First-principles data

## tetragonal ZrGeO₄ (I4₁/amd), +0.5% (001) biaxial strain
optB88-vdW results
atomic volume: 12 A^3/atom
experiment: unstrained ZrGeO4 (I41/a): volume = 10.41 Å³/atom (diffraction)

## trigonal ordered In₀.₅Al₀.₅N (P3m1), -1% (112̄0) biaxial strain
DFT-PBEsol results
theoretical minimum direct band gap: 0.991 eV
experiment: In0.5Al0.5N (alloy, wurtzite, P63mc): optical gap = 2.56 eV (film, sputtered on sapphire, degenerate n-type 10^20-10^21 cm-3, Burstein-Moss shifted)

## rhombohedral Ag₃LiNa₂C₆ (R32), +2.25% strain along the [112̄0] axis, no transverse cell relaxation
PBEsol+D3 results
theoretical energy gap: 1.9 eV

## rhombohedral LiNaKAs (R3m)
TASK results
remark: doubtful
directionally averaged hole effective mass (harmonic mean): 0.791 m₀

## monoclinic CdMg₂TeSe₂ (Cc)
TM results
E_form: -0.9 eV/atom

## orthorhombic SnNb₂Ti (Ama2)
HSE03 results
DOS within ~0.2 eV of E_F: 1.220 states/eV per atom

## BaMg2Pb3S6 (C2/m)
r2SCAN+SOC results
E_form: -1.2 eV/atom

## trigonal TiTa₂SiC₄ (P3m1)
LAK results
DOS within ~0.2 eV of E_F: 0.393 states/eV per atom

## rhombohedral GaCuC₄P₃N (R3m)
DFT-HSE06 results
theoretical energy gap: 4.1 eV

## cubic RhPtMo₆ (Pm3̄)
HSE03 results
remark: doubtful
DOS within ~0.2 eV of E_F: 0.797 states/eV per atom

## GdTaO4 (P2/c), +3% shear strain between [010] and [100]
DFT-PBEsol results
largest atomic spin magnetic moment: 6.870 μ_B
strain energy: 2.495 meV/atom
τ: 2.140 GPa

## rhombohedral ordered Sn₀.₂Ge₀.₈ (R3m), uniaxial [0001] strain of +0.8%
DFT-r2SCAN results
DOS within ~0.2 eV of E_F: 0.034 states/eV per atom
strain energy: 0.652 meV/atom
applied uniaxial stress (σ > 0 for tension): 1.018 GPa

## monoclinic K₂HSBr (P2₁/m)
DFT (LDA) results
E_form: -1.4 eV/atom

## monoclinic MoWSiGe₃ (Cm), uniaxial [100] strain of +1%
DFT-r2SCAN results
maximum first-shell bond length around germanium: 2.769 angstrom
average lateral strain: -0.170 %

## B4PBiSb2 (R3m)
PET-OMAD-S (machine-learned potential) results
arithmetic mean of the Voigt and Reuss shear moduli: 67.05 GPa
polycrystalline Young's modulus (Hill): 165.3 GPa
C11: 202.9 GPa
C12: 60.79 GPa
C13: 42.60 GPa
C33: 229.0 GPa

## orthorhombic MoBaO₄ (Cmcm)
PET-OMat-S (machine-learned potential) results
lowest q = 0 optical phonon frequency ν_opt (minus sign if imaginary): 11.55 cm⁻¹